Computed values

We ran r2SCAN on nitrogen at the sulfur position in palladium silver sulfide (Pd3AgS4) (space group P4_2/m, #84) (1 in 16) and found that its a is 6.605 Å, its c is 6.550 Å, its mean distance between the dopant and its 4 nearest neighbours is 2.110 Å and its ΔV/V (per-atom volumes) is -2.468 %.

We ran r2SCAN+D3(BJ) on silicon at the titanium position in 1T-titanium disulfide (space group P-3m1, #164) (1 in 9) and found that its ΔE_sub is 3.1 eV.

When tin at the aluminum position (site 6 of 6) in alumina (space group Pm, #6) (1 in 12) is calculated with r2SCAN, the net spin magnetisation per cell is 1 μB and the largest on-site spin moment is 0.194 μB.

We ran HSE06 on the (10-10) facet of Ta3V3Rh2 intermetallic (space group R32, #155) (4.0 Å film) (remark: doubtful: it includes the strain energy of another functional's geometry) and found that its E_surf is 3.0 J/m².

When scandium silver silicide (Sc2AgSi2) (space group P4/mbm, #127) is calculated with r2SCAN, the a is 6.672 Å and the c is 4.001 Å.

When Cd3 Mg3 Se2 Te4 (space group P3m1, #156) is calculated with r2SCAN, the theoretical largest E_g near the Fermi energy is 1.460 eV and the theoretical HOMO-LUMO gap is 1.460 eV.

We ran HSE06+D3(BJ) on silicon at the indium position (site 3 of 3) in ordered In0.75Ga0.25Se (space group P-1, #2) (1 in 12) (remark: doubtful: it includes the strain energy of another functional's geometry) and found that its ΔE_sub is 2.0 eV.

We ran PBEsol on arsenic at the copper position in B1 Cu1 S2 (space group I-42d, #122) (6.25% As) and found that its a is 4.993 Å, its c is 8.954 Å, its mean distance between the dopant and its 4 nearest neighbours is 2.435 Å and its ΔV/V (per-atom volumes) is 1.406 %.

We ran B3LYP on indium at the iron position in lithium strontium iron nitride (LiSr2Fe2N3) (space group C2/c, #15) (1 in 8) and found that its theoretical largest E_g near the Fermi energy is 1.538 eV, its theoretical HOMO-LUMO gap is 1.538 eV, its net spin magnetisation per cell is 3 μB and its largest on-site spin moment is 3.052 μB.

Experimentally, CaTiO3 (orthorhombic perovskite, Pnma) has a band gap of 3.5 eV. We ran HSE06 on calcium titanate (space group R-3, #148) and found that its theoretical largest E_g near the Fermi energy is 5.476 eV and its theoretical HOMO-LUMO gap is 5.476 eV.

We ran r2SCAN on the (110) facet of Zr2PdGa intermetallic (space group P4/mmm, #123) (6.4 Å film) and found that its E_surf is 1.6 J/m².

When a two-dimensional (2D) nanosheet of ordered SnS1.2Se0.8 (space group C2/m, #12) (2 layers) is calculated with LDA, the ionization potential is 6.4 eV.